Y6IrO12 (space group R-3), +4.5% uniaxial strain along [0001] | PBEsol (remark: doubtful) | m_h* (harmonic average over directions) 3.145 m_0
Ga2BP2As (space group I-4m2, #119) | r2SCAN | transverse sound velocity v_t of the polycrystalline aggregate 3.894 km/s | Θ_D (elastic) 490.8 K
Mg2PbZnTe4 (space group Pm, #6), uniaxial [100] strain of +1.5% | HSE06 | calculated direct band gap 2.072 eV | median energy of optical transitions 4.701 eV
CrIr2Te4 (space group C2/m, #12) | BLYP (remark: doubtful: it includes the strain energy of another functional's geometry) | formation energy 0.1 eV atom⁻¹
C12H16NiO2S8 (space group P-1, #2), at 2 gigapascals | rVV10 | V/N 11 Å3/atom [experiment: C12H16NiO2S8 (P-1) at ambient pressure: volume 12.35 Å³/atom (150 K, diffraction)]
MnAu4Mg3 (space group I4/mmm, #139) | WC | DOS near E_F (about ±0.2 eV) 0.335 states/eV per atom | electron spin polarization in an energy window around E_F -12.23 % | largest on-site spin moment 3.890 Bohr magnetons
YRu3AlSn (space group P-6m2, #187) | optPBE-vdW | V/N 19 Å3/atom
NaScW2O8 (space group P-3m1, #164) | PBEsol | lowest optical phonon frequency at Γ (imaginary shown as negative) 41.42 cm^-1 | mean clamped-ion dielectric constant 3.405 | onset of the high-absorption region (α ≥ 10/μm) 4.376 eV | spectral reflectance at 589 nm 12.41 % | 589 nm refractive index 2.088 | extinction coefficient κ (λ = 589 nm) 0.000
TlSe-type InGaSe2 (space group I4/mcm), +1.6% uniaxial strain along [110] | LDA | V/N 24 Å3/atom
PdAg2CuIn2 (space group P3m1, #156) | optB86b-vdW | DOS near E_F (about ±0.2 eV) 0.264 states/eV per atom
TaNb5C3Se6 (space group Cm, #8) | HSE03 | calculated E_g 0.0 eV
MnFe2Al (space group I4/mmm, #139) | PBEsol+DMFT | largest long-lived d-shell local moment in the paramagnetic state 2.358 Bohr magnetons | largest instantaneous d-electron local moment 2.812 Bohr magnetons